DFT results

With DD-r²SCANH, we obtain for CaHOF (R3m) (+0.8% biaxial strain in the (0001) plane) a calculated minimum vertical band gap of 9.623 eV.
Calculations on SiC₂N₄ (Pn3̄m) with DFT-LDA yield a calculated electronic band gap of 4.2 eV.
Calculations on Al₄NPAs₂ (P4̄2m) with TM yield a N(E) within ~0.2 eV of EF of 0.026 states/eV per atom.
Calculations on CsKPdC₂ (P3m1) with HSE06 hybrid DFT yield a calculated electronic band gap of 2.5 eV.
Calculations on ZrPd₂Sn (P6₃/mmc) with PET-OMAD-S (machine-learned potential) yield a formation energy from the elements of -0.8 eV atom⁻¹.
Calculations on In3Sn (Pm-3m) with HISS yield a calculated electronic band gap of 0.0 eV. In experiments on In3Sn (I4/mmm), the band gap is 0 eV (a metal, no gap).
Calculations on pyrochlore Ca₂Ta₂O₇ (-3% uniaxial strain along [111]) with B3LYP+SOC yield a mean atomic volume of 13 Å3/atom. Experiment gives unstrained Ca2Ta2O7 (Fd-3m) a volume of 12.67 Å³/atom (diffraction).
Calculations on Hg4CdSe2Te3 (Imm2) (-0.5% biaxial strain in the (010) plane) with r2SCAN meta-GGA yield a strain energy per atom of 0.348 meV per atom and a mean in-plane stress σ∥ (positive = tensile) of -0.341 GPa.
With PET-OMAD-S (machine-learned potential), we obtain for MoPt₂ (Immm) (-2% uniaxial strain along [010]) a mean atomic volume of 15 Å3/atom. As measured, unstrained MoPt2 (Immm) has a volume of 14.77 Å³/atom (diffraction).
With PET-OMAD-S (machine-learned potential), we obtain for Cu2IrMg (P4/mmm) (remark: without LO-TO splitting) a top zone-centre optical mode of 336 cm⁻¹.
With GGA-PBEsol, we obtain for RbNa2P (Fm-3m) a C44 of 8.75 GPa.
With r2SCAN meta-GGA, we obtain for RbInI2 (C2/c) (remark: doubtful) a me* of 0.53 m_e.